We ran HSE on B$_{7}$Bi$_{3}$As$_{2}$Sb$_{2}$ (R3m) and found that its calculated band gap is 0.9 eV.
When ZrCo5 (F-43m) is calculated with LAK, the calculated band gap is 0.0 eV.
When RuPtPdCu (F-43m) is calculated with LDA, the calculated band gap is 0.0 eV.
We ran mTASK on SnPbSi$_{4}$CGe$_{5}$ (R3) and found that its calculated band gap is 0.0 eV.
When AuVF$_{6}$ (R$\bar{3}$) is calculated with HSE, the calculated band gap is 1.4 eV.
We ran HSE06+D3 on CCl$_{3}$F$_{3}$Si (C2/m) (under 1.5 GPa) and found that its calculated band gap is 7.8 eV.
When PbMoF6 (I4/m) is calculated with HSE, the calculated band gap is 2.3 eV.
When CePd2Al3In5 (Cm) is calculated with HSE, the calculated band gap is 0.0 eV.
When Ta$_{6}$Pt$_{7}$ (R$\bar{3}$m) is calculated with HISS, the calculated band gap is 0.0 eV.
When MoPd$_{8}$ (I4/mmm) (under biaxial strain of +0.75% in the (001) plane) is calculated with GGA-PBEsol, the calculated band gap is 0.0 eV.
We ran GGA-PBEsol on LuVBiO (Pmma) and found that its calculated band gap is 0.0 eV.
When NaLa$_{2}$Se$_{3}$ (P$\bar{3}$m1) is calculated with HSE, the calculated band gap is 0.0 eV.
When C2H6Cl5SeTa (Cmc21) (+1% biaxial strain in the (001) plane) is calculated with HSE06+D3, the calculated band gap is 3.3 eV.
When CaRhFeAsP (Imm2) is calculated with LDA (remark: doubtful: it relaxed to a cell whose proportions differ from the given one's by over 8%), the calculated band gap is 0.0 eV.
When K2Ti4O9 (C2/m) is calculated with DD-r²SCANH, the calculated band gap is 6.0 eV. Experiment gives it a band gap of 3.54 eV (optical absorption edge).
When C10H2CuF12O4 (P-1) (at 3 GPa) is calculated with DD-r²SCANH, the calculated band gap is 5.6 eV.
When Be$_{2}$Cd$_{3}$S$_{4}$Te (R3m) is calculated with HSE, the calculated band gap is 1.8 eV.
We ran GGA-PBEsol on RaZn$_{2}$P$_{2}$ (P$\bar{3}$m1) (at the lattice parameters of RaCd$_{2}$P$_{2}$) and found that its calculated band gap is 0.2 eV.
When ZrSe$_{2}$ (R$\bar{3}$m) is calculated with rev-vdW-DF2 (remark: doubtful: the gap is so narrow that the bands may be crossed or inverted), the calculated band gap is 0.1 eV. In experiments on ZrSe2 (P-3m1), the optical gap is 1.2 eV (nominal composition, actually Se-deficient, optical measurements).
We ran TASK on InCuPbS$_{3}$ (Ama2) and found that its calculated band gap is 1.1 eV.
When Nb$_{3}$Co$_{3}$Pt$_{2}$ (Pmm2) (at the lattice parameters of Mo$_{3}$Co$_{3}$Pt$_{2}$) is calculated with GGA-PBEsol, the calculated band gap is 0.0 eV.
When Cu$_{2}$BiSbS$_{2}$Cl$_{4}$ (Amm2) is calculated with rev-vdW-DF2, the calculated band gap is 0.5 eV.
When YCrO$_{3}$ (Pnma) (under uniaxial strain of +0.8% in the [100] direction) is calculated with HSE (remark: not the ground state), the calculated band gap is 4.0 eV.
We ran WC on Sr6CTeCl6 (P4/mmm) and found that its calculated band gap is 0.0 eV.